monazite-type BiPO4 (P21/c): theory against experiment

Highest zone-center phonon (calculated without LO-TO splitting)
- calculated, r2SCAN: 1068 cm⁻¹
- expt.: 1076 cm⁻¹ (FTIR of powder)

Formation energy
- calculated, r2SCAN+rVV10: -2.152 eV/atom
- calculated, SevenNet-0 (machine-learned potential): -1.983 eV/atom
- calculated, PBE+D4: -1.881 eV/atom
- calculated, HSE06: -1.964 eV/atom
- calculated, PBEsol: -2.007 eV/atom
- calculated, r2SCAN: -2.089 eV/atom
- expt.: -1173 kJ/mol, or -2.026 eV/atom (formation enthalpy, monoclinic)

Bulk modulus
- calculated, HSE06: 94 GPa
- calculated, r2SCAN+rVV10: 117 GPa
- calculated, r2SCAN: 108 GPa
- expt.: 117 GPa (high-pressure powder X-ray diffraction)
- expt.: 101 GPa (monazite-type monoclinic (phase II), 300 K, high-pressure powder XRD)

Band gap
- calculated, PBE+D4: 3.54 eV
- calculated, B3LYP: 5.72 eV
- calculated, PBEsol: 3.81 eV
- calculated, PBE+D3(BJ): 3.93 eV
- calculated, DD-r2SCANH with spin-orbit coupling: 5.60 eV
- calculated, DD-RSH-CAM with spin-orbit coupling: 5.84 eV
- calculated, G0W0 with spin-orbit coupling: 5.33 eV
- calculated, G0W0@r2SCAN: 6.06 eV
- calculated, r2SCAN: 4.44 eV
- calculated, HSE06: 5.33 eV
- calculated, r2SCAN+rVV10: 4.44 eV
- expt.: 3.87 eV (powder, diffuse reflectance)
- expt.: 3.92 eV (powder, diffuse reflectance)